Simulation summary

With PBE, we obtain for LiMn2S4 in Fd-3m a cell volume per atom of 17.1 A^3/atom. Calculations on tetragonal MoW2O9 in P4/mmm with LDA yield a cell volume per atom of 13.5 A^3/atom. As measured, GaAs (F-43m) has a volume of 22.59 Å³/atom (diffraction). Calculations on wurtzite GaAs in P63mc with r2SCAN+D3(BJ) yield a cell volume per atom of 22.6 A^3/atom. Calculations on rhombohedral AlIn2ScO6 in R3 (R3 order with 42% unlike pairs) with SevenNet-l3i5+D3(BJ) (machine-learned potential) yield a cell volume per atom of 11.5 A^3/atom. Calculations on WCr3O8 in Cmmm (+0.8% biaxial strain in the (001) plane) with MACE-MPA-0 (machine-learned potential) yield a cell volume per atom of 10.9 A^3/atom. With PET-OMat-S (machine-learned potential), we obtain for Co6Nb7 mu phase (+0.75% biaxial strain in the (0001) plane) a cell volume per atom of 14.6 A^3/atom. Calculations on Pb4C3Ge in P-4m2 with PBE+D3(BJ) yield a cell volume per atom of 21.8 A^3/atom. With SevenNet-0 (machine-learned potential), we obtain for In2GaAlO6 in Cm a cell volume per atom of 11.7 A^3/atom.